Calculated properties

## C$_2$LiN$_4$Sc in #10
r2SCAN+D4 results
ρ: 2.45 g/cm³
signed distance to the hull of all other phases (positive above): 17 meV/atom

## Mn$_3$NRh antiperovskite
r2SCAN, from the Fermi surface results
average unscreened plasma frequency: 3.30 eV

## alpha-titanium nitride iodide
optB86b-vdW results
total magnetic moment per atom: 0.00 μ_B/atom

## Na$_4$O$_3$ in #10
DFT-r2SCAN results
calculated E$_{gap}$: 2.23 eV

## Na$_2$Nb$_2$S$_3$Te in #160
DFT-HSE06 results
calculated E$_{gap}$: 0.79 eV

## Mo$_2$ReTc in #131
DFT-PBEsol results
logarithmic average phonon frequency ω$_{log}$: 15.0 meV
intrinsic London penetration depth: 54 nm
ξ$_0$ (clean limit): 12 nm
Fermi-surface variation of the superconducting energy gap Δ: 28 %
twice the first moment of the Eliashberg function α²F(ω): 413 meV²

## PbFCl-type calcium hydride chloride
DFT-r2SCAN results
ρ: 2.54 g/cm³
signed distance to the hull of all other phases (positive above): -31 meV/atom
atomization energy per atom: 3.65 eV atom⁻¹
observed: density 2.45 g/cm³ (PbClF type, 298 K)

## Be$_2$Br$_3$F in #162
DFT-r2SCAN results
ρ: 3.18 g/cm³
atomization energy per atom: 3.81 eV atom⁻¹

## HgO$_3$V in #14
DFT-r2SCAN results
electronic part of the relative permittivity (ε$_{el}$): 5.76

## MnSnSr in #129
r2SCAN+rVV10 results
cell volume per atom: 27.6 Å3/atom
observed: volume 27.89 Å³/atom (diffraction)

## Li3TlCl6 in C2/m
r2SCAN+rVV10 results
remark: without LO-TO splitting
highest Γ-point phonon frequency: 324 cm⁻¹

## Rb4AuCl3 in P4/mmm
evGW0 results
calculated E$_{gap}$: 4.48 eV

## Ga$_2$LiO$_6$Sb in #146
r2SCAN, averaged at 300 K results
⟨m$_h$*⟩: 2.81 mₑ

## InLiSb in #216
DFT (LDA) results
total magnetic moment per atom: 0.00 μ_B/atom

## Li$_4$MoPdSi$_2$ in #115
DFT-PBEsol results
formation enthalpy: -0.36 eV atom⁻¹

## LiMg$_4$Sb$_3$ in #166
DFT-HSE06 results
calculated minimum direct band gap: 1.76 eV

## CaPd$_5$ in #191
r2SCAN+rVV10 results
cell volume per atom: 17.6 Å3/atom
observed: volume 16.15 Å³/atom (diffraction)

## HgZr in #123
DFT-r2SCAN results
ρ: 11.35 g/cm³

## zinc indium selenide (ZnIn$_2$Se$_4$) in #160
r2SCAN+rVV10 results
total magnetic moment per atom: 0.00 μ_B/atom

## BiCI$_3$O$_2$ in #155
r2SCAN with spin-orbit coupling results
electronic band gap (r2SCAN meta-GGA, SOC included): 0.00 eV

## ClPSi in #164
r2SCAN+rVV10 results
cell volume per atom: 22.2 Å3/atom

## rhodium monoarsenide (RhAs) in #62
r2SCAN, for the best-conducting or the mean polarisation results
lowest plasmon energy for the most conductive or the average polarisation: 21.60 eV

## germanium disulfide (GeS$_2$) in #26
r2SCAN+rVV10 results
cell volume per atom: 23.0 Å3/atom
observed: GeS2 (I-42d): volume 22.88 Å³/atom (diffraction)

## IInSnTe in #31
vdW-DF3-opt2 results
ρ: 5.98 g/cm³
signed distance to the hull of all other phases (positive above): 19 meV/atom